Calculated properties

UCuPO (space group P4/nmm, #129)
functional: r²SCAN
theoretical density: 9.75 g/cc
formation energy with respect to competing phases: -30 meV atom⁻¹
cohesive energy (E_coh): 5.76 eV per atom

ordered Hg0.5Cd0.5O (space group R-3m, #166)
functional: GGA-PBEsol
V/N: 16.2 Å^3/atom
expt.: Hg0.5Cd0.5O (C2/m): volume = 15.04 Å³/atom (diffraction)